- MnCoPtNi in Pmmm: optB88-vdW calculated VBM–CBM gap 0.0 eV
- AlTlF4 in P4/mmm, under uniaxial strain of -1.5% in the [001] direction: DFT (PBEsol) calculated VBM–CBM gap 4.2 eV
- ordered In0.125Ga0.875P in P3m1, under biaxial strain of +3% in the (0001) plane: HSE06@PBE calculated VBM–CBM gap 1.3 eV
- BP in R3m: r2SCAN meta-GGA calculated VBM–CBM gap 1.0 eV; vs experiment: BP (F-43m): band gap 2.0 eV (300 K)
- NbN in I41md, -2% biaxial strain in the (100) plane: DFT (PBE) calculated VBM–CBM gap 0.3 eV; vs experiment: unstrained NbN (phase not stated): band gap 0 eV (a metal, no gap)
- ordered In0.5Ga0.5Te in P-6m2: HSE06 hybrid DFT calculated VBM–CBM gap 0.7 eV
- RhBi2 in P21/c, +3% biaxial strain in the (001) plane: r2SCAN meta-GGA calculated VBM–CBM gap 0.0 eV; vs experiment: unstrained RhBi2 (phase not stated): band gap 0 eV (a metal, no gap)
- NiSi2 in Fm-3m, +2% equibiaxial strain in (001), other strain components zero: DFT (PBEsol) calculated VBM–CBM gap 0.0 eV
- B8N7P in Cm, under uniaxial strain of -1.6% in the [100] direction: GFN1-xTB (tight binding) calculated VBM–CBM gap 3.6 eV
- ordered WS1.5Te0.5 in P3m1: HSE06@PBE calculated VBM–CBM gap 1.0 eV
- Zn2CdTe3 in P3m1, under uniaxial strain of -1% in the [1-100] direction: DFT (PBE) calculated VBM–CBM gap 0.7 eV
- Al2NP in P-6m2: HSE06 hybrid DFT calculated VBM–CBM gap 1.3 eV
- quartz-type GaAsO4: PBE+D3(BJ) calculated VBM–CBM gap 3.1 eV
- ordered AlP0.5As0.5 in P-4m2, uniaxially strained by +2% along [110], zero transverse strain: GW (G0W0 from PBEsol) calculated VBM–CBM gap 2.0 eV
- cubic WO3, uniaxially strained by -4.5% along [001], zero transverse strain: DFT (PBE) calculated VBM–CBM gap 0.6 eV; vs experiment: unstrained WO3 (phase not stated): band gap 2.7 eV (indirect, approximate)
- ordered Na0.5Li0.5NbO3 in R3, under biaxial strain of -1% in the (10-10) plane: DFT (PBE) calculated VBM–CBM gap 3.2 eV
- Al2ScLaO6 in I-42m: r2SCAN meta-GGA calculated VBM–CBM gap 3.5 eV
- GaN in P-6m2: DFT-LDA calculated VBM–CBM gap 0.0 eV; vs experiment: GaN (2H, P63mc): band gap 3.4 eV
- cryolite-type ScNa3Cl6, under biaxial strain of -2.4% in the (001) plane: HSE06 hybrid DFT calculated VBM–CBM gap 5.7 eV
- GeSi2O6 in C222, under biaxial strain of +0.8% in the (001) plane: HSE06@PBE calculated VBM–CBM gap 6.6 eV
- CdMg2Bi2 in P-3m1: DFT (PBE) calculated VBM–CBM gap 0.0 eV
- In3AlP4 in Cm: PBE+D3 calculated VBM–CBM gap 1.1 eV; vs experiment: In3AlP4 (alloy, P63mc): band gap 2.05 eV (nanostructure, 300 K, cathodoluminescence)
- Ti2ZrPb3O9 in Pm, +1.6% equibiaxial strain in (010), other strain components zero: RPBE calculated VBM–CBM gap 2.3 eV
- AlCo in R-3m, +1% equibiaxial strain in (0001), other strain components zero: DFT (PBE) calculated VBM–CBM gap 0.0 eV; vs experiment: unstrained AlCo (Pm-3m): band gap 0 eV (metallic, no gap)